Simulation summary

HgZn$_{7}$S$_{4}$Te$_{4}$ (P3m1, trigonal); HSE06; calculated widest gap near the Fermi level 0.374 eV; calculated gap between filled and empty levels 0.374 eV
Hg$_{2}$TeBr$_{3}$ (P2$_{1}$/c, monoclinic), Te$_{Hg}$ (q = 0) defect (4-fold site), 24-site supercell; N12; calculated widest gap near the Fermi level 0.958 eV; calculated gap between filled and empty levels 0.958 eV [measured: undoped Hg2TeBr3 (P21/c): band gap = 2.03 eV (optical absorption edge)]
K$_{4}$ThO$_{4}$ (C2/m, monoclinic), V$_{K}$ (q = 0) defect (5-fold site), 27-site supercell; HSE06; calculated widest gap near the Fermi level 2.168 eV; calculated gap between filled and empty levels 0.207 eV; net spin moment of the cell 1 μB; largest spin moment on one atom 0.230 μB
Cd$_{4}$OF$_{6}$ (P4$_{2}$/nmc, tetragonal), V$_{F}$ (q = 0) defect (site 1 of 2), 44-site supercell; vdW-DF; calculated widest gap near the Fermi level 1.878 eV; calculated gap between filled and empty levels 0.000 eV
delafossite AgInO$_{2}$; r²SCAN+D3(BJ); calculated widest gap near the Fermi level 0.750 eV; calculated gap between filled and empty levels 0.750 eV [measured: optical gap = 1.9 eV (optical onset)]
ilmenite-type MgGeO$_{3}$, S$_{O}$ defect, 1/24 substitution; M05; calculated widest gap near the Fermi level 5.886 eV; calculated gap between filled and empty levels 5.886 eV [measured: undoped MgGeO3 (Pbca): optical gap = 5.68 eV (polycrystal, 295 K, diffuse reflectance)]
BiPO$_{4}$ (Cmcm, orthorhombic), Se$_{O}$ defect (site 2 of 2), 3.12% Se-doped; AK13; calculated widest gap near the Fermi level 4.403 eV; calculated gap between filled and empty levels 4.403 eV [measured: BiPO4 (P21/c): optical gap = 3.8 eV (from a Tauc plot for an indirect gap, at an unstated temperature, by diffuse reflectance, on a powder)]
InAlPSb (Pmc2$_{1}$, orthorhombic), Sb$_{In}$ (q = 0) defect, 32-site supercell; LAK; calculated widest gap near the Fermi level 0.768 eV; calculated gap between filled and empty levels 0.768 eV
Pt$_{3}$Se$_{4}$Te$_{2}$, V$_{Se}$ (q = 0) defect (site 1 of 4) in a sheet, 27-site supercell; HSE06 (remark: doubtful); calculated widest gap near the Fermi level 0.306 eV; calculated gap between filled and empty levels 0.306 eV
TlZnCl$_{3}$ (Cc, monoclinic), V$_{Cl}$ (q = 0) defect (site 2 of 3), 30-site supercell; PBEsol; calculated widest gap near the Fermi level 1.848 eV; calculated gap between filled and empty levels 0.505 eV
Cd$_{2}$HgZnSe$_{4}$ (Amm2, orthorhombic), V$_{Hg}$ (q = 0) defect, 32-site supercell; HSE06 (remark: doubtful: the moment doesn't fit the electron count, so bands are partly filled on this k-mesh); calculated widest gap near the Fermi level 0.981 eV; calculated gap between filled and empty levels 0.000 eV; net spin moment of the cell 1.747 μB; largest spin moment on one atom 0.255 μB
wurtzite MgTe (P6$_{3}$mc, hexagonal), Se$_{Mg}$ defect, 1/18 substitution; HSE06; calculated widest gap near the Fermi level 1.955 eV; calculated gap between filled and empty levels 1.955 eV [measured: undoped MgTe (β, wurtzite, P63mc): band gap = 3.49 eV (direct)]
Cd2Sn2PSb3 (C2), neutral Cd vacancy, 32-atom cell; HSE06; calculated widest gap near the Fermi level 0.270 eV; calculated gap between filled and empty levels 0.000 eV
Bi$_{2}$Al$_{4}$O$_{9}$ (Pbam, orthorhombic), Sb$_{Bi}$ defect, 1/4 substitution; HSE06; calculated widest gap near the Fermi level 4.014 eV; calculated gap between filled and empty levels 4.014 eV
AgFeI$_{4}$ (I-4, tetragonal), Se$_{I}$ defect, 12.5% Se-doped; HSE06 (remark: not the ground state); calculated widest gap near the Fermi level 0.454 eV; calculated gap between filled and empty levels 0.454 eV; net spin moment of the cell 9 μB; largest spin moment on one atom 3.802 μB
In$_{3}$Ga$_{2}$Al$_{3}$P$_{8}$ (Cm, monoclinic); TASK; calculated widest gap near the Fermi level 2.298 eV; calculated gap between filled and empty levels 2.298 eV